First-principles data

At the PBE0 level, SrHfO3 (R-3c) shows a formation energy of -3.5 eV per atom. Measurements on SrHfO3 (Pnma) find a formation enthalpy of -1784 kJ/mol, or -3.697 eV/atom (298 K, Kubaschewski's thermochemical tables).
According to r2SCAN, La$_{2}$AgAl$_{3}$ (P6/mmm, #191) has a formation energy of -0.5 eV per atom.
According to r2SCAN, MnCoRuSb (F$\bar{4}$3m, #216) has a largest atomic moment of 3.62 μB, a magnetisation of 1.02 T, a size of the spin polarisation at Fermi level of 87 % and a lead of parallel spins over the best other order of 165 meV per magnetic atom.
According to r2SCAN, Cu$_{3}$Nb$_{2}$O$_{8}$ (P$\bar{1}$, #2) has a density of 5.59 g/cm³, an energy above competing phases of 24 meV/atom and a cohesive energy of 5.52 eV/atom.
At the r2SCAN level, Cs$_{4}$AgHgO$_{4}$ (C2/m, #12) shows a net magnetic moment of 0.0 μB per atom.
According to G0W0@r2SCAN, Ag$_{2}$VO$_{2}$(AsO$_{4}$) (P$\bar{1}$, #2) has a least direct gap by G0W0 from r2SCAN of 3.18 eV and an excess of the least direct gap over the band gap by G0W0 from r2SCAN of 0.04 eV.
At the PBE level, Sr$_{2}$Bi$_{2}$O$_{2}$Te$_{3}$ (C2/m, #12) shows a formation energy of -1.4 eV per atom.
According to HSE06, Na$_{3}$Mn$_{2}$SbO$_{6}$ (C2/m, #12) has a computed least direct gap of 2.69 eV.